Calculated properties

With HSE12, we obtain for Ag2In2SeS3 (C2) (+1.5% biaxial strain in the (001) plane) a calculated smallest direct gap of 1.710 eV, an energy relative to the unstrained cell of 2.298 meV/atom and a mean in-plane stress, positive in tension of 0.962 GPa.
Calculations on Ba₂ZnF₆ (P3̄m1) (+1.5% uniaxial strain along [0001]) with HSE06 yield a calculated smallest direct gap of 8.299 eV.
With HISS, we obtain for Cu₂HgSiSTe₂Se (Cm) (+1.2% shear strain between [001] and [010]) a calculated smallest direct gap of 1.342 eV, an energy relative to the unstrained cell of 0.322 meV/atom and a shear stress of 0.353 GPa.
Calculations on ramsdellite TiO₂ (Pnma) (+2.4% biaxial strain in the (100) plane, other dimensions held) with HSE06 yield a calculated smallest direct gap of 4.164 eV, an energy relative to the unstrained cell of 11.61 meV/atom and a mean in-plane stress, positive in tension of 6.496 GPa. When unstrained TiO2 (anatase, I41/amd) is measured, the smallest direct gap is 3.5 eV.
Calculations on YSH (P6̄m2) with SCAN yield a calculated smallest direct gap of 2.604 eV.
Calculations on Mo2CrS2Se4 (P3m1) (-1% biaxial strain in the (0001) plane) with r²SCAN+rVV10 (remark: not the ground state; doubtful: the gap is so narrow that the bands may be crossed or inverted) yield a calculated smallest direct gap of 0.016 eV.
Calculations on LuInSe₂ (R3m) (-0.5% biaxial strain in the (0001) plane) with HSE06 yield a calculated smallest direct gap of 2.260 eV, an energy relative to the unstrained cell of 0.347 meV/atom and a mean in-plane stress, positive in tension of -0.402 GPa.
Calculations on TiPtSi (F4̄3m) (at 2 GPa) with DD-r²SCANH yield a calculated smallest direct gap of 2.409 eV.
Calculations on beta-InSe (P6₃/mmc) with r²SCAN+D4 yield a calculated smallest direct gap of 0.883 eV. In the lab, it shows a band gap of 1.34 eV (as the energy of the lowest free exciton, at 17 K, by optical absorption, on a single crystal).
With PBEsol, we obtain for RbLiS (P-6m2) a calculated smallest direct gap of 2.392 eV.
Calculations on Br₂ICl (C2/m) (-3% biaxial strain in the (001) plane) with rVV10 (remark: doubtful: it relaxed to a cell whose proportions differ from the given one's by over 8%) yield a calculated smallest direct gap of 0.888 eV.
With LDA, we obtain for BeNa₂I₃Br (Cm) (on the lattice of BeAg2I3Br) a calculated smallest direct gap of 3.553 eV.
Calculations on Al3BP3As (Pmm2) (+0.5% biaxial strain in the (001) plane) with HSE06 yield a calculated smallest direct gap of 1.497 eV.
Calculations on B2NP (I-42d) (+1% uniaxial strain along [100]) with HSE06 yield a calculated smallest direct gap of 3.254 eV.
With PBEsol, we obtain for KAl₂NbO₆ (R3) a calculated smallest direct gap of 3.095 eV.
Calculations on In₂Al₂AsSb₃ (P4̄m2) (on the lattice of In2Al2PSb3) with GAM yield a calculated smallest direct gap of 0.195 eV.
With HISS, we obtain for In3Al3P2Sb4 (P3m1) (at 1.5 GPa) a calculated smallest direct gap of 0.537 eV.
With r²SCAN+rVV10, we obtain for trigonal GeSb₄Te₇ (+0.8% uniaxial strain along [1-100]) a calculated smallest direct gap of 0.306 eV.
Calculations on HgBe₃S₃Se (R3m) with HSE06 yield a calculated smallest direct gap of 2.305 eV.
With HSE06, we obtain for K₂AgIrH₆ (P3̄m1) a calculated smallest direct gap of 3.839 eV.
With HSE06, we obtain for HfSnO₄ (Cmmm) (-0.75% biaxial strain in the (100) plane) a calculated smallest direct gap of 4.197 eV.
With PBEsol, we obtain for RbLiSe (P4/nmm) (on the lattice of KLiSe) a calculated smallest direct gap of 2.789 eV.
With PBEsol, we obtain for CsYSTe (R3m) a calculated smallest direct gap of 1.809 eV.
Calculations on MgCd2Zn2Te5 (R3m) with r²SCAN0 yield a calculated smallest direct gap of 2.830 eV.
With evGW0@PBEsol, we obtain for TlNbO₃ (P4mm) a calculated smallest direct gap of 3.849 eV.
With DD-r²SCANH, we obtain for BiAsO4 (I41/a) a calculated smallest direct gap of 5.305 eV.
Calculations on Cs₂NaRhF₆ (Fm3̄m) (+3% biaxial strain in the (001) plane) with HSE06 yield a calculated smallest direct gap of 4.358 eV.
Calculations on AgH₃N₃C₃O₃Cl (R3m) with HISS yield a calculated smallest direct gap of 6.403 eV.
With LDA, we obtain for ZnAl₂HfO₆ (R3) a calculated smallest direct gap of 4.300 eV.
With r²SCAN, we obtain for α-AgAlO₂ (+4.5% shear strain between [0001] and [11-20]) a calculated smallest direct gap of 3.367 eV.
Calculations on In₂GaAl₂As₅ (R3m) (on the lattice of In2GaAl2P5) with HSE06 yield a calculated smallest direct gap of 1.518 eV.
Calculations on Cs₂K₃NaH₄F₂ (C2) (+0.5% biaxial strain in the (001) plane) with HSE06 yield a calculated smallest direct gap of 4.292 eV.